HgAt2 in I-42d / DFT-LDA / V/N: 41.0 Å³/atom
Ni9InSn2 in P4/mmm / PBEsol+DMFT / largest paramagnetic-state d-shell local moment at long times: 0.174 Bohr magnetons / instantaneous d-shell moment (maximum over sites): 1.001 Bohr magnetons / mass enhancement m*/m: 1.669
C6H6N2O4S in Cc / rVV10 / computed E_g^dir: 2.513 eV
LiLuNiPb in F-43m, (001) biaxial strain, ε = +1% / DFT (r2SCAN) / V/N: 17.5 Å³/atom
Co2PtCu8 in C2/m / TM / net magnetization: 0.32 μ_B/atom
MoReTe4 in P-6m2 / r2SCAN+rVV10 / length of lattice vector a: 3.619 Å / c lattice constant: 13.82 Å / mass per unit volume: 8.399 g/cm^3 / average nearest-neighbour interatomic distance: 2.708 Å / minimum first-shell distance around Re: 2.679 Å / longest Re–X distance (X = first-shell neighbor): 2.679 Å
BaHgCu2P2 in P-3m1 / HSE03 / DOS near E_F (about ±0.2 eV): 0.141 states/eV per atom
NiAuPd3Al in P-6m2, on the lattice of NiAuPd3In / LAK / DOS near E_F (about ±0.2 eV): 0.420 states/eV per atom
Co3Ni4 in C2/m / PET-OMat-S (machine-learned potential) / Voigt–Reuss–Hill shear modulus: 96.26 GPa / modulus of elasticity (Hill average): 246.2 GPa / VRH Poisson's ratio: 0.279 / polycrystalline P-wave velocity: 5.892 km s⁻¹ / polycrystalline shear wave velocity: 3.262 km s⁻¹ / elastic Debye temperature θ_D: 489.6 K
SiBi4Se7 in P-3m1, -3% biaxial strain in the (0001) plane / r2SCAN+rVV10 / length of lattice vector a: 3.969 Å / c lattice constant: 23.45 Å / mass per unit volume: 7.356 g/cm^3 / average nearest-neighbour interatomic distance: 2.818 Å / minimum first-shell distance around Si: 2.736 Å / longest Si–X distance (X = first-shell neighbor): 2.736 Å
Ga2Al2BSb5 in R3m / PET-OMAD-S (machine-learned potential) / V/N: 26.5 Å³/atom
Ta4V in I4/m / PET-OMat-S (machine-learned potential) / V/N: 17.4 Å³/atom
C6H8Cl2N2Pd in P2/c, (010) biaxial strain, ε = +1% / DFT-LDA / computed bandgap: 1.14 eV
InTe2 in Pa-3 / r2SCAN+D3(BJ) / V/N: 33.7 Å³/atom
ordered GaSe0.625S0.375 in P3m1 / r2SCAN+D3(BJ) / V/N: 23.4 Å³/atom
COTe in R3m, -1% [11-20] uniaxial strain / HSE06+D3 / c lattice constant: 6.311 Å / mass per unit volume: 2.868 g/cm^3 / average nearest-neighbour interatomic distance: 1.413 Å / minimum first-shell distance around C: 1.156 Å / longest C–X distance (X = first-shell neighbor): 1.156 Å / mean strain normal to the load axis: 0.201 %
C28H10F8S4 in P2_1/c / HSE06+D3 / length of lattice vector a: 6.258 Å / unit-cell parameter b: 5.110 Å / c lattice constant: 36.94 Å / mass per unit volume: 1.779 g/cm^3 / average nearest-neighbour interatomic distance: 1.274 Å / conventional unit-cell parameter β: 98.02 degrees; vs experiment: a = 6.258 Å (single crystal, 153 K, single-crystal X-ray diffraction, on the paper's own axes)
CoPSe in P213, on the lattice of CoPS / PET-OMAD-S (machine-learned potential) / polycrystalline P-wave velocity: 7.408 km s⁻¹ / polycrystalline shear wave velocity: 4.159 km s⁻¹ / elastic Debye temperature θ_D: 590.6 K
SbSe2 in Pa-3 / r2SCAN+D3(BJ) / V/N: 26.0 Å³/atom
LaAgIn5 in P4/mmm, biaxially strained by -2.25% in the (001) plane, cell otherwise fixed / DFT (r2SCAN) (remark: doubtful) / DOS near E_F (about ±0.2 eV): 0.387 states/eV per atom
ZnSc4As4S in R3m / DFT (r2SCAN) / electron effective mass m*: 3.91 m_e
Ni3RhPt4 in I4/mmm / DFT (PBEsol) / V/N: 13.3 Å³/atom
BaSmGe2 in Cmcm / PET-OMat-S (machine-learned potential) / V/N: 29.1 Å³/atom
In5N2As2Sb in Cm / WC (remark: doubtful: it includes the strain energy of another functional's geometry) / formation energy per atom: 0.01 eV per atom